First-principles data

Formula & Symmetry & Case & Method & Calculated E_g^dir [eV] & observed \\
\hline
Zn₂MgO₃ & No. 156 & (10-10) plane strained biaxially by -3% & HSE06@PBE & 2.866 & Zn2MgO3 (alloy, P63mc): band gap 3.99 eV (film, optical transmission) \\